Computed values

LC-ωPBE predicts that In6NP2As3 (space group P3m1) has a mean atomic volume of 24 Å³ per atom. r2SCAN gives InB<sub>4</sub>NAs<sub>4</sub> (space group R3m) a directional harmonic mean hole mass ⟨1/m<sub>h</sub>*⟩⁻¹ of 0.293 mₑ. TASK gives stannite CdCu<sub>2</sub>SiTe<sub>4</sub> (+1.5% equibiaxial strain in (001)) a calculated energy band gap of 1.0 eV. r2SCAN gives CdBaS<sub>2</sub>O<sub>8</sub> (space group R-3) a crystallographic density D<sub>x</sub> of 4.510 g/cm³, a mean NN distance of 1.670 angstrom, a length of lattice vector a of 5.005 angstrom, a c of 22.50 angstrom and a mean bond length between the Cd site and its 6 nearest neighbours of 2.300 angstrom. LDA predicts that Ca2AuGa3 (space group Cm) (-2.4% uniaxial strain along [001]) has a N(E) within ~0.2 eV of E<sub>F</sub> of 0.380 states/eV per atom. HSE06 gives InPO<sub>4</sub> (space group Cmmm) a mean atomic volume of 10 Å³ per atom. When InPO4 (Cmcm) is measured, the volume is 11.75 Å³/atom (diffraction). HSE06 predicts that Bi<sub>4</sub>O<sub>4</sub>TeS (space group Cmmm) has a crystallographic density D<sub>x</sub> of 9.309 g/cm³, a mean NN distance of 2.515 angstrom, a length of lattice vector a of 5.518 angstrom, a b-axis length of 12.41 angstrom, a c of 5.519 angstrom and an average distance between Te and its 22 nearest neighbours of 3.648 angstrom. r2SCAN gives Cs2Na3LiF6 (space group C2) a lowest q = 0 optical phonon frequency ν<sub>opt</sub> (minus sign if imaginary) of 38.84 cm^-1, a mean clamped-ion dielectric constant of 2.113 and a static refractive index n(0) averaged over directions of 1.454.